With PET-OMat-S (machine-learned potential), we obtain for NiCrW (Imma) a bulk modulus B of 251 GPa. With r2SCAN, we obtain for ZnCuSrGe₂ (I4̄m2) a density of electronic states g(E) within roughly 0.2 eV on either side of the Fermi level of 0.217 states/eV per atom, a modulus of rigidity (Hill average) of 48.72 GPa, an isotropic Young's modulus in the Voigt–Reuss–Hill (VRH) scheme of 119.5 GPa, a single-crystal elastic constant C11 of 144.7 GPa, a single-crystal elastic constant C12 of 28.31 GPa and a single-crystal elastic constant C13 of 42.96 GPa. Calculations on In₂CuSbSe₂ (I4̄m2) with HSE06 yield a V/N of 28.1 A^3/atom. With r2SCAN, we obtain for cubic inverse perovskite Ca₃GeO a V/N of 21.0 A^3/atom. Experimentally, it has a volume of 21.14 Å³/atom (diffraction). With MACE-MPA-0 (machine-learned potential), we obtain for Ga₅OsU (P4/mmm) a V/N of 18.6 A^3/atom. With LDA, we obtain for AuMgSb (F4̄3m) (remark: without LO-TO splitting) a highest-frequency Γ mode without LO–TO splitting of 203 cm-1. With PBEsol, we obtain for SnCr₄ (I4/m) a density of electronic states g(E) within roughly 0.2 eV on either side of the Fermi level of 0.543 states/eV per atom, a modulus of rigidity (Hill average) of 108.9 GPa, an isotropic Young's modulus in the Voigt–Reuss–Hill (VRH) scheme of 281.4 GPa, a single-crystal elastic constant C11 of 371.2 GPa, a single-crystal elastic constant C12 of 139.3 GPa and a single-crystal elastic constant C13 of 157.3 GPa. With HSE06+BSE, we obtain for KCsH₂Br₄ (I422) a refractive index n at 589 nm with electron-hole interaction of 1.878. With HISS, we obtain for AgGaS2 (P3m1) (-1.5% uniaxial strain along [11-20]) a theoretical Eg of 2.08 eV. Experiment gives unstrained AgGaS2 (chalcopyrite, I-42d) a band gap of 2.68 eV. Calculations on Co4Pt5Zn (P4/mmm) with PBEsol (remark: doubtful) yield a MAE per atom (> 0 for easy axis) of -0.007 meV/atom and a magnetocrystalline anisotropy energy per unit volume (positive values favor an easy axis) of -0.088 MJ/m³. With r2SCAN-L, we obtain for NaCl-type neptunium monophosphide a theoretical Eg of 0.00 eV. With r2SCAN, we obtain for Lu₈O₈H₇F (R3m) (at 5 GPa) a theoretical Eg of 3.47 eV. Calculations on NbW6Al (R-3m) with PBEsol yield a bulk modulus B of 272 GPa. With LMBJ, we obtain for Sr2AuAsO6 (C2/m) (+0.75% biaxial strain in the (010) plane) a me* of 2.71 m₀. With HSE06, we obtain for cesium tetrachloromanganate(II) (I4/mmm) (remark: not the ground state) a single-crystal elastic constant C33 of 32.60 GPa, a single-crystal elastic constant C44 of 5.19 GPa, a maximum local spin moment of 4.637 μB, a ν (Hill average) of 0.299, a polycrystalline longitudinal sound velocity of 2.974 km s⁻¹ and a vt (polycrystal) of 1.592 km s⁻¹. Experiment gives it an ordered moment of 4.9 μB (α (low-temperature, K2NiF4 type), for Mn, 4.2 K, neutron diffraction). With SevenNet-l3i5 (machine-learned potential), we obtain for Ta₃As₂ (P4/m) a single-crystal elastic constant C44 of 62.29 GPa, a ν (Hill average) of 0.363, a polycrystalline longitudinal sound velocity of 4.395 km s⁻¹, a vt (polycrystal) of 2.036 km s⁻¹ and an elastic-constant Debye temperature TD of 263.6 K. Calculations on PbInScCl₆ (P312) with SevenNet-l3i5 (machine-learned potential) yield a modulus of rigidity (Hill average) of 4.24 GPa, an isotropic Young's modulus in the Voigt–Reuss–Hill (VRH) scheme of 11.59 GPa, a single-crystal elastic constant C11 of 26.17 GPa, a single-crystal elastic constant C12 of 18.88 GPa, a single-crystal elastic constant C13 of 9.88 GPa and a single-crystal elastic constant C33 of 13.89 GPa. Calculations on Ba3Sc2Bi4 (C2/m) (+1.5% biaxial strain in the (100) plane) with evGW0@r2SCAN (remark: doubtful: the step to a band edge, which was taken from another method's bands, may not hold here) yield a theoretical Eg of 1.19 eV. With SevenNet-0 (machine-learned potential), we obtain for RuLuSr₂O₆ (P4/mmm) (remark: not the ground state) a bulk modulus B of 129 GPa. With HSE06+D3, we obtain for S (C2/c) (-1.5% biaxial strain in the (100) plane) a unit-cell edge length a of 12.99 Å, a cell parameter along the b axis of 10.37 Å, a lattice constant c of 8.581 Å, a theoretical density of 1.928 g/cc, an average nearest-neighbor distance of 2.026 Å and a shortest S–X distance (X in the first shell) of 2.020 Å. In the lab, unstrained S (S8 molecular solid, Fddd) shows a density of 2.07 g/cm³ (298 K). With vdW-DF3-opt1, we obtain for Al₂Ag₂STe₃ (P1) (50% unlike-species pairs, P1 ordering) (remark: doubtful: it includes the strain energy of another functional's geometry) an energy difference ΔE with respect to the C2 ordered configuration of 0.021 meV/atom. Calculations on ordered Zr₀.₇₅Ti₀.₂₅S₂ (P4̄3m) with HSE12 (remark: doubtful) yield a harmonic mean of the directional hole effective masses of 0.845 m₀. Calculations on Ga4Se3S (P63mc) (at 3 GPa) with r2SCAN+D3(BJ) yield a theoretical minimum direct band gap of 1.584 eV. Calculations on MoPd3Rh5 (Imm2) with MS-PBEl (remark: doubtful: it includes the strain energy of another functional's geometry) yield a ΔEf of -0.08 eV/atom.